First-principles data

1. AlB2-type niobium diboride, +2.4% biaxial strain in the (10-10) plane: SG4 volume 9.4 Å³ per atom
2. zircon-type lutetium orthovanadate, +1.5% biaxial strain in the (001) plane: hybrid DFT (HSE06) volume 13.2 Å³ per atom; vs expt.: unstrained LuVO4 (I41/amd): volume 12.80 Å³/atom (298 K, diffraction)
3. Mg3WPd12 (P4/mmm), at 12 GPa: DFT (r2SCAN) density of states within about 0.4 eV of the Fermi level 0.650 states/eV per atom
4. CsNa2TaSe3O (Cm): DFT (r2SCAN) formation energy -1.58 eV per atom
5. ordered Sn0.2Si0.8 (Imm2): PET-OMAD-S (machine-learned potential) shear modulus (Hill average) 38.54 GPa, Young's modulus (Hill average) 98.51 GPa, Poisson's ratio (Hill average) 0.278, Vickers hardness (empirical estimate) 5.820 GPa, longitudinal speed of sound in a polycrystal 6.060 km/s, transverse speed of sound in a polycrystal 3.360 km/s
6. Mg3CdHf4Co6 (Pm): vdW-DF2 density of states within about 0.4 eV of the Fermi level 0.852 states/eV per atom
7. YGaH4F2 (I4/mmm): DFT (PBEsol) (remark: without LO-TO splitting) highest zone-center phonon 1910 cm⁻¹
8. La3GeN (Pm-3m): DFT (r2SCAN) volume 25.4 Å³ per atom
9. Sc2Au2Cd3 (R-3m), -3.6% biaxial strain in the (0001) plane: DFT (PBEsol) volume 19.2 Å³ per atom
10. Ru2Cu3 (R-3m): DFT (r2SCAN) density of states within about 0.2 eV of the Fermi level 0.757 states/eV per atom, shear modulus (Hill average) 88.12 GPa, Young's modulus (Hill average) 231.5 GPa, elastic constant C11 376.7 GPa, elastic constant C12 160.2 GPa, elastic constant C13 115.8 GPa
11. TaMnCoAl (F-43m): DFT (PBEsol) lowest optical phonon at the zone centre (negative if imaginary) 205.0 cm⁻¹
12. Cs2CdZnF6 (I4/mmm): hybrid DFT (HSE06) volume 16.7 Å³ per atom
13. MnCo3 (P63/mmc), +2% biaxial strain in the (0001) plane, other dimensions held: r²SCAN-L density of states within about 0.2 eV of the Fermi level 1.279 states/eV per atom, spin polarisation near the Fermi level 57.65 %, largest spin moment on one atom 2.044 μB; vs expt.: unstrained Co0.75Mn0.25 (alloy, Fm-3m): ordered moment 0.6 μB (for Co, average moment)
14. Sr2PtCoSi2 (P-4m2): MS-PBEl volume 24.2 Å³ per atom
15. ordered SrSe0.25Te0.75 (Cmmm), +2.4% uniaxial strain along [100], other dimensions held: MVS calculated band gap 2.42 eV
16. Ta3Nb3W4Mo4 (Amm2), Amm2 order with 33% unlike pairs: DFT (r2SCAN) volume 16.6 Å³ per atom
17. AsCl3 (R-3), at 6 GPa: r²SCAN+D3(BJ) lowest optical phonon at the zone centre (negative if imaginary) 87.01 cm⁻¹
18. Mg2CdHgSe4 (I-42m): DFT (PBEsol) hole mass (harmonic mean over directions) 0.266 m_e, shear modulus (Hill average) 14.65 GPa, Young's modulus (Hill average) 40.01 GPa, elastic constant C11 62.24 GPa, elastic constant C12 44.96 GPa
19. W2MoSe6 (P-6m2), -0.75% biaxial strain in the (0001) plane: GW (G₀W₀@HSE06) calculated band gap 1.62 eV
20. MoWSi2C4 (P3m1): PBEsol+DMFT largest lasting moment of a d shell in the paramagnet 0.201 μB, largest instantaneous moment of a d shell 1.748 μB, mass enhancement of the quasiparticles 1.076
21. NbPdNO (P4/nmm): DFT (r2SCAN) density 8.784 g/cm³, mean distance to the nearest neighbour 2.293 Å, lattice constant a 3.391 Å, lattice constant c 7.538 Å, mean distance from the Pd site to its 8 nearest neighbours 2.445 Å
22. Sc3Ag3VSe8 (R-3m): PET-OMat-S (machine-learned potential) (remark: without LO-TO splitting) highest zone-center phonon 258 cm⁻¹
23. tetragonal scheelite bismuth vanadate (I4_1/a), -2% uniaxial strain along [001]: hybrid DFT (HSE06) lattice constant a 5.141 Å, lattice constant c 11.40 Å, density 7.141 g/cm³, mean distance to the nearest neighbour 1.832 Å, shortest distance from O to its first shell of neighbours 1.710 Å, longest distance from O to its first shell of neighbours 1.710 Å; vs expt.: unstrained BiVO4 (pucherite, Pbcn): density 6.63 g/cm³ (calculated from unit cell, X-ray); unstrained BiVO4 (tetragonal scheelite type, I41/a): a = 5.147, c = 11.722 Å
24. Rb2VBr2I4 (I4/mmm): WC (remark: doubtful: it includes the strain energy of another functional's geometry) formation energy -1.17 eV per atom
25. Lu3Ru2Zn4 (C2/m), on the lattice of La3Ru2Zn4: DFT (r2SCAN) elastic Debye temperature 172.3 K
26. Pb2HfNbO6 (P4/mmm): DFT (r2SCAN) formation energy -2.43 eV per atom
27. WCr2PtN (P4/mmm): TM volume 12.2 Å³ per atom
28. In4AlP4Sb (Imm2): MACE-MPA-0 (machine-learned potential) shear modulus (Hill average) 26.13 GPa, Young's modulus (Hill average) 69.18 GPa, Poisson's ratio (Hill average) 0.324, Vickers hardness (empirical estimate) 3.946 GPa, longitudinal speed of sound in a polycrystal 4.714 km/s, transverse speed of sound in a polycrystal 2.406 km/s
29. MgLa4Ag2Zn (R-3m), -0.5% uniaxial strain along [0001]: v2-sregTM density of states within about 0.2 eV of the Fermi level 1.167 states/eV per atom
30. scheelite cerium vanadate: SOGGA largest spin moment on one atom 0.703 μB
31. Fe3Pt2 (I4/mmm): WC (remark: doubtful: it includes the strain energy of another functional's geometry) formation energy -0.09 eV per atom
32. TaCo3Al2 (P4/mmm): MACE-MPA-0 (machine-learned potential) lowest optical phonon at the zone centre (negative if imaginary) 89.22 cm⁻¹